DFT results

compound; symmetry; system; functional; result; lab value
MgPb2S2Se; No. 139; under 2 GPa pressure; DFT-PBEsol; volume change -3.216 %; -
AgSnSb2; No. 65; -; DFT-PBEsol; E_f 0.07 eV atom⁻¹; -
NaCuC2; No. 123; (110) plane strained biaxially by +2%, remaining dimensions unchanged; DFT-HSE06; calculated smallest valence-to-conduction band gap at the same k-point 2.330 eV; -
GaAl4As2Bi3; No. 119; -; DFT-PBEsol; "G_Hill 25.87 GPa; modulus of elasticity (Hill average) 66.42 GPa; c11 90.32 GPa; c12 25.75 GPa; c13 38.71 GPa; c33 74.11 GPa"; -
cubic antiperovskite Mg3NP; -; -; r2SCAN+SOC; calculated smallest valence-to-conduction band gap at the same k-point 2.183 eV; -
CuAlO2; R-3m; -; DFT-r2SCAN; average volume per atom 9.2 Å3/atom; volume = 10.04 Å³/atom (diffraction)
Cs2RuO2Cl4; I4/mmm; -; DFT-r2SCAN; "a-axis length 7.290 Å; lattice parameter c 9.918 Å; mass density 3.407 g/cc; average nearest-neighbour interatomic distance 2.439 Å"; -
TaPd2In; No. 123; -; MACE-MPA-0 (machine-learned potential); bulk modulus B0 141 GPa; -